Calculated properties

[GGA-PBEsol] TlAlBi2 (P4/mmm): V/N = 27.5 Å^3/atom
[GGA-PBEsol] SrAgSH (P4/nmm): electron effective mass m* = 0.25 mₑ
[GGA-PBEsol] AuCo4In3 (P-6m2): V/N = 16.3 Å^3/atom
[revPBE] WTiTe8 (P422) (remark: doubtful: it includes the strain energy of another functional's geometry): formation enthalpy = -0.15 eV atom⁻¹
[WC] SiO2 (C222_1), uniaxial [001] strain of +2%: energy difference ΔE with respect to the unstrained lattice = 0.612 meV/atom, uniaxial stress (+ tensile, − compressive) = 0.856 GPa
[TPSS] Mg2GeSiO6 (Cc), uniaxial [010] strain of +2.4%: theoretical band-gap energy = 3.84 eV
[DFT-LDA] TiSeTe, freestanding sheet: average nearest-neighbor distance ⟨d_NN⟩ = 2.593 Å, vertical distance between the top and bottom atoms = 3.376 Å, a-axis lattice constant = 3.504 Å, average nearest-neighbor distance at the 6-coordinate Ti site = 2.641 Å
[GGA-PBE] PtRu2GaAl2 (Cmmm): calculated density = 10.35 g/cc, average nearest-neighbor distance ⟨d_NN⟩ = 2.590 Å, a-axis lattice constant = 4.242 Å, cell length b = 12.69 Å, unit cell dimension c = 3.107 Å, average nearest-neighbor distance at the 14-coordinate Ru site = 2.796 Å
[PBEsol+D3(BJ)] Sn3Si (P-4m2), uniaxial [110] strain of +0.8%: energy difference ΔE with respect to the unstrained lattice = 0.286 meV/atom, uniaxial stress (+ tensile, − compressive) = 0.400 GPa
[revTPSS] SnCa (Cmcm) (remark: doubtful: it includes the strain energy of another functional's geometry): formation enthalpy = -0.74 eV atom⁻¹; vs lab value: formation enthalpy -0.824 eV/atom (298 K)
[DFT-LDA] HfGe4SiN8 (R3m): theoretical band-gap energy = 1.89 eV
[GGA-PBEsol] InTlSeTe (Ima2), +1% biaxial strain parallel to (010): electron effective mass m* = 0.41 mₑ
[GGA-PBE] Ti2CaBaO6 (Pm): theoretical band-gap energy = 2.17 eV
[GGA-PBE] PbGeO3 (R32): V/N = 13.5 Å^3/atom; vs lab value: PbGeO3 (R-3): volume 17.08 Å³/atom (293 K, diffraction)
[GGA-PBE] CdAgPO4 (Cmcm), -0.5% biaxial strain in the (001) plane: electron effective mass m* = 0.33 mₑ
[GGA-PBEsol] GeSiO4 (C2), +1.5% (001) biaxial strain, out-of-plane dimension fixed: electron effective mass m* = 0.65 mₑ
[GGA-PBEsol] TiZrPb2O6 (Pmm2), uniaxial [010] strain of -4.5%: a-axis lattice constant = 4.005 Å, cell length b = 7.583 Å, unit cell dimension c = 4.494 Å, calculated density = 7.901 g/cc, average nearest-neighbor distance ⟨d_NN⟩ = 2.021 Å, shortest center-to-vertex distance in the Zr coordination polyhedron = 1.951 Å
[GGA-PBE] MgCAg3 (Pm-3m): V/N = 16.5 Å^3/atom
[GGA-PBEsol] Mg3ZnSi2O8 (R-3m), +2.4% biaxial strain in the (0001) plane, other dimensions held: electron effective mass m* = 0.32 mₑ
[GGA-PBE] MgCa2Li (Fm-3m), -1% biaxial strain parallel to (001): V/N = 31.3 Å^3/atom
[DFT-LDA] VS2, freestanding sheet, isotropic in-plane strain of +2.4% (remark: doubtful): N(E) within ~0.2 eV of E_F = 0.802 states/eV per atom, highest spin moment of any atom = 0.000 μB
[SevenNet-l3i5 (machine-learned potential)] Sn2GePb5 (P3m1) (remark: doubtful: it relaxed to a cell whose proportions differ from the given one's by over 8%): formation enthalpy = 0.18 eV atom⁻¹
[DFT-LDA] Ti2ZrSr3O9 (P-3m1), uniaxial [0001] strain of -1.5%: electron effective mass m* = 0.55 mₑ
[GGA-PBE] AlB2-type TaB2: N(E) within ~0.2 eV of E_F = 0.354 states/eV per atom, mean carrier speed at the Fermi energy = 8.461 10⁵ m/s
[PBE+D3(BJ)] Ca2N (R-3m): a-axis lattice constant = 3.567 Å, unit cell dimension c = 18.79 Å, calculated density = 2.265 g/cc, average nearest-neighbor distance ⟨d_NN⟩ = 2.412 Å; vs lab value: a = 3.638 Å (anti-CdCl2 type)
[rigid-ion Morse (force field)] Ruddlesden-Popper Fe2Sr3O6, +1.2% biaxial strain parallel to (110): energy difference ΔE with respect to the unstrained lattice = 2.979 meV/atom, mean biaxial stress (tension positive) = 2.792 GPa
[HSE06 hybrid DFT] W2MoS6, sheet: E_vac − E_CBM = 3.69 eV
[DFT-LDA] HfSnSe4, sheet, on the lattice of HfSnS4: theoretical band-gap energy = 0.00 eV
[GGA-PBE] Tl3Lu (Pm-3m), cell parameters taken from LaTl3 (remark: doubtful): N(E) within ~0.2 eV of E_F = 0.621 states/eV per atom
[SevenNet-l3i5 (machine-learned potential)] Hf2GeO6 (P-3m1): formation enthalpy = -2.62 eV atom⁻¹
[PBE+D3] Zn2STe (R3m): V/N = 23.7 Å^3/atom
[PBE+D3] Ge3SiO8 (R-3), uniaxial [1-100] strain of +0.8%: directional harmonic mean hole mass ⟨1/m_h*⟩⁻¹ = 0.790 mₑ